Calculated properties

With r2SCAN+rVV10, we obtain for Ca11Bi10 [I4/mmm] an elongation of the equilibrium shape of 1, a flatness of the equilibrium shape of 1.053, a share of the equilibrium shape on its main form of face of 26 %, a mean surface energy of the equilibrium shape of 0.68 J/m², a formation energy of a 5 nm particle of -0.815 eV per atom and a sphericity of the equilibrium shape of 0.97. Calculations on Ca3AlO [Pm-3m] with r²SCAN yield a shear modulus of 32 GPa and a Young's modulus of 80 GPa. Calculations on perovskite YTiO3 with HSE06 yield a largest atomic moment of 0.67 μB, a magnetisation of 0.20 T and a lead of parallel spins over the best other order of 3 meV per magnetic atom. Experimentally, YTiO3 (Pnma) has an ordered moment of 0.753 μB (for Ti, the component along the 7.6 Å axis, at 2 K, by neutron diffraction, on a powder) and a saturation moment per atom of 0.168 μB (orthorhombic GdFeO3-type perovskite, single crystal, 5 K, SQUID magnetometry). Calculations on the (221) surface of WRu2Zn [Fm-3m] with r²SCAN yield a work function of 4.54 eV. Calculations on Mg7FeVMo15O56 [P1] with r2SCAN+U yield a shear modulus of 26 GPa and a Young's modulus of 67 GPa. Calculations on Sm3AuO6 [P-1] with r²SCAN yield a volume of 14.4 Å³/atom. Measurements on Sm3AuO6 (P-1) find a volume of 14.46 Å³/atom (diffraction). Calculations on Cu substituting for Ga (CuGa) in CuAu-ordered InGaP2 [P-4m2] with r2SCAN, against HSE06's band edges yield a defect's deepest level, from the nearer band edge of 0.83 eV. With r2SCAN+rVV10, we obtain for hexagonal BN a bulk modulus of 145 GPa. When BN (P63/mmc) is measured, the bulk modulus is 36.5 GPa (hexagonal). With r²SCAN, we obtain for Cu16ZnFe7Sn8Se32 [I-42m] an energy of formation of -0.37 eV/atom. With r2SCAN+rVV10, we obtain for the (100) surface of Al2SeS2 [I41md] a surface energy of 0.70 J/m2. Calculations on MgBe2Te3 [Cc] (start: r²SCAN) with GW (G0W0 from r2SCAN) yield a computed band gap of 3.37 eV. Calculations on AlMoO3 [P21/m] with r²SCAN yield a volume of 11.0 Å³/atom. Calculations on Bi4As2S3 [P-3m1] with r2SCAN+rVV10 yield a density of 7.57 g/cm³, an energy above competing phases of 60 meV/atom and a cohesive energy of 3.03 eV/atom. Calculations on La6Zn2O10(O2) [Cm] with r²SCAN yield a bulk modulus of 114 GPa. Calculations on Sc17Ir6VO36 [P1] with r²SCAN yield a density of 6.04 g/cm³, an energy above competing phases of 97 meV/atom and a cohesive energy of 6.61 eV/atom. Calculations on MoO(SO4) [P-1] with HSE06 yield a net moment of 0.00 μB/atom. With r2SCAN+rVV10, we obtain for CuGa3(NO2)4(NO3)16 [C2] (remark: the magnetic order is undecided) a largest atomic moment of 0.92 μB, a magnetisation of 0.02 T and a lead of parallel spins over the best other order of 0.0 meV per magnetic atom. Calculations on the (121) surface of YScO3 [Pnma] with r2SCAN+U+rVV10 yield an ionization energy of 6.44 eV. With DD-r2SCANH with spin-orbit coupling, we obtain for Nb2O2(Se2O5)(SeO3)2 [Pc] an excess of the least direct gap over the band gap by DD-r2SCANH of 0.02 eV. Calculations on the (0001) surface of ErCuPb [P63mc] with r²SCAN yield a surface energy of 1.41 J/m2. With r²SCAN, we obtain for MAX-phase Nb2GeC a volume of 14.3 Å³/atom. With r2SCAN+U, we obtain for a neutral vacancy on the O sublattice (VO) in Ba3MnNb2O9 [P-3m1] a change of the net moment by a vacancy of 0.54 μB. Calculations on Ca2Au3Sb [Pmm2] with r²SCAN yield a volume of 23.3 Å³/atom. With r2SCAN0, we obtain for Y8InAl7O24 [P-1] a volume of 10.4 Å³/atom.